PBE+D3(BJ) gives Hf3Zr2S5Te5 (P3m1) a unit cell dimension a of 3.737 Å and a cell parameter along the c axis of 31.15 Å.

PBEsol predicts that AgAu4 (R-3m) has a unit cell dimension a of 2.887 Å, a cell parameter along the c axis of 35.18 Å, a ρ_calc of 17.57 g/cm³, an average distance from each atom to its closest neighbor of 2.868 Å and a shortest interatomic distance of 2.858 Å.

LDA gives As_Sn in Ag6InSn (P4/mmm) (1-in-4 doping, with +3% equibiaxial strain parallel to (001)) a unit cell dimension a of 5.960 Å, a cell parameter along the c axis of 3.921 Å, a mean dopant-site bond length (CN = 12) of 2.902 Å and a relative change in mean atomic volume of -0.736 %.

r²SCAN gives Al6LuTh (P-6m2) a unit cell dimension a of 6.363 Å and a cell parameter along the c axis of 4.565 Å.

PBEsol predicts that O4ScTa (Pc) has a unit cell dimension a of 5.011 Å, a b lattice parameter of 5.073 Å, a cell parameter along the c axis of 5.141 Å, a ρ_calc of 7.463 g/cm³, an average distance from each atom to its closest neighbor of 1.998 Å and a β angle of the conventional unit cell of 99.27 deg.

LDA predicts that CdHgSTe (P3m1) has a unit cell dimension a of 4.311 Å, a cell parameter along the c axis of 7.071 Å, a ρ_calc of 6.897 g/cm³, an average distance from each atom to its closest neighbor of 2.568 Å and a shortest interatomic distance of 2.481 Å.

PBEsol predicts that HfSi4Ti (F222) has a unit cell dimension a of 4.891 Å, a b lattice parameter of 8.376 Å, a cell parameter along the c axis of 8.683 Å, a ρ_calc of 6.325 g/cm³, an average distance from each atom to its closest neighbor of 2.574 Å and a shortest interatomic distance of 2.559 Å.

PBEsol gives sylvanite (AgAuTe4) a unit cell dimension a of 8.828 Å, a b lattice parameter of 4.369 Å and a cell parameter along the c axis of 10.12 Å. In the lab, it shows b = 4.478 Å (X-ray structure refinement, on the paper's own axes).

PBE gives a free-standing 2D crystal of Sb2Te3 a unit cell dimension a of 4.312 Å and a thickness between the outermost atoms of 7.418 Å.

PBEsol gives Al2GaO6Sc (Cm) a unit cell dimension a of 12.36 Å, a b lattice parameter of 3.060 Å, a cell parameter along the c axis of 5.785 Å, a ρ_calc of 4.121 g/cm³, an average distance from each atom to its closest neighbor of 1.819 Å and a mean interatomic distance between gallium and its 6 nearest neighbouring atoms of 2.024 Å.

PBEsol predicts that a sheet of PtSe2 has a unit cell dimension a of 3.698 Å, an average distance from each atom to its closest neighbor of 2.500 Å, a thickness between the outermost atoms of 2.599 Å and a mean interatomic distance between selenium and its 3 nearest neighbouring atoms of 2.500 Å.

r2SCAN+D3(BJ) gives Al15S4Se12Sn (P3m1) a unit cell dimension a of 7.406 Å and a cell parameter along the c axis of 16.29 Å.